Simulation summary

compound; space group; system; method; calculated E_gap [eV]; expt.
CrSi; P213; -; HSE12s; 0.0; band gap = 0 eV (metallic, no gap)
ZnSb2Te; R3m; -; HSE06+D3(BJ); 0.3; -
ε-TiO; -; under biaxial strain of -0.8% in the (10-10) plane; rSCAN; 0.0; -
Ba2Se5S; C2; -; DSH+SOC; 1.9; -
moissanite-6H (SiC); -; at 5 gigapascals; HSE06; 2.9; SiC (6H, P63mc) at ambient pressure: band gap = 3.03 eV (0 K, indirect)
Ca4BaTe5; I4/mmm; -; HSE06; 2.2; -
HfRuNiSi2; I-4m2; -; HSE12; 0.0; -
Hf2In2N; R-3m; -; r2SCAN; 0.0; -
cubic CsCaBr3; -; uniaxial ε_[001] = +1%, ε⊥ = 0; AM05; 4.4; -
wurtzite BeTe; -; under biaxial strain of +0.75% in the (11-20) plane; evGW0@r2SCAN; 3.3; unstrained BeTe (zinc blende, F-43m): band gap = 2.8 eV (300 K, indirect, optical reflection)
rock-salt NaCl; Fm-3m; -; GW (G₀W₀@PBE); 8.1; band gap = 8.81 eV
HfZr2N3; P-6m2; -; HSE12s; 0.0; -
TiAu2Cu; P4/mmm; -; r2SCAN+SOC; 0.0; -
SrPtTeO6; P312; -1.5% biaxial strain in the (0001) plane; r2SCANh+SOC; 3.7; -
CsBeAs; C2/m; -; r2SCAN+rVV10; 1.8; -
NaSbTe2; R-3m; -; r2SCANh; 1.3; NaSbTe2 (alloy, Fm-3m): band gap = 0.47 eV